fluorite-type LaH2 (Fm-3m), -1% biaxial strain in the (001) plane by r2SCAN meta-GGA → room-temperature resistivity 21 μΩ cm [lab value: unstrained LaH2 (Fm-3m): resistivity = 30 μΩ cm (295 K)]
Au (gold), -2% biaxial strain in the (001) plane by DFT (PBEsol) → room-temperature resistivity 2 μΩ cm [lab value: unstrained Au (fcc, Fm-3m): resistivity = 2.2 μΩ cm (293 K)]
hcp hafnium (No. 194), +1.5% shear strain between [0001] and [11-20] by DFT (PBEsol) → room-temperature resistivity 30 μΩ cm [lab value: unstrained Hf (hcp, P63/mmc): resistivity = 35.1 μΩ cm (293 K)]
Lu (lutetium) (No. 194), +3% biaxial strain in the (0001) plane, other dimensions held by r2SCAN meta-GGA → room-temperature resistivity 48 μΩ cm [lab value: unstrained Lu (P63/mmc): resistivity = 58.2 μΩ cm (polycrystal, 295 K, handbook value)]
Al (aluminum) by DFT (PBEsol) → room-temperature resistivity 2 μΩ cm [lab value: resistivity = 2.8 μΩ cm (bulk value)]
YAg₂B₂C (No. 139) by DFT (PBEsol) → room-temperature resistivity 19 μΩ cm
CsCl-type PdCu by r2SCAN meta-GGA → room-temperature resistivity 4 μΩ cm [lab value: resistivity = 5.48 μΩ cm (polycrystal, 295 K, resistometry)]
D022 niobium trialuminide (No. 139) by r2SCAN meta-GGA (remark: doubtful) → room-temperature resistivity 22 μΩ cm
MoRu₃ (No. 187) by r2SCAN meta-GGA → room-temperature resistivity 18 μΩ cm
B2 CoAl (Pm-3m), at 10 GPa by r2SCAN meta-GGA → room-temperature resistivity 3 μΩ cm [lab value: CoAl (Pm-3m) at ambient pressure: resistivity = 16.6 μΩ cm]
B1 zirconium carbide, +2.25% biaxial strain in the (001) plane by DFT (PBEsol) → room-temperature resistivity 19 μΩ cm [lab value: unstrained ZrC (Fm-3m): resistivity = 42 μΩ cm (298 K)]
alpha-tantalum hemicarbide (No. 164), at 6 GPa by r2SCAN meta-GGA → room-temperature resistivity 13 μΩ cm [lab value: Ta2C (P-3m1) at ambient pressure: resistivity = 49 μΩ cm (293 K)]
hexagonal nickel nitride by DFT (PBEsol) → room-temperature resistivity 26 μΩ cm [lab value: Ni3N (hexagonal, P6322): resistivity = 75 μΩ cm]
fcc calcium, -1% biaxial strain in the (111) plane by r2SCAN meta-GGA → room-temperature resistivity 6 μΩ cm [lab value: unstrained Ca (fcc, Fm-3m): resistivity = 3.6 μΩ cm (295 K)]
Ti₂CGe MAX phase, at 6 GPa by DFT (PBEsol) → room-temperature resistivity 14 μΩ cm [lab value: Ti2CGe (211 MAX phase, P63/mmc) at ambient pressure: resistivity = 30 μΩ cm (300 K)]
Os (osmium) (No. 194), +1.6% biaxial strain in the (0001) plane, other dimensions held by r2SCAN meta-GGA → room-temperature resistivity 9 μΩ cm [lab value: unstrained Os (hcp, P63/mmc): resistivity = 9.5 μΩ cm (273 K)]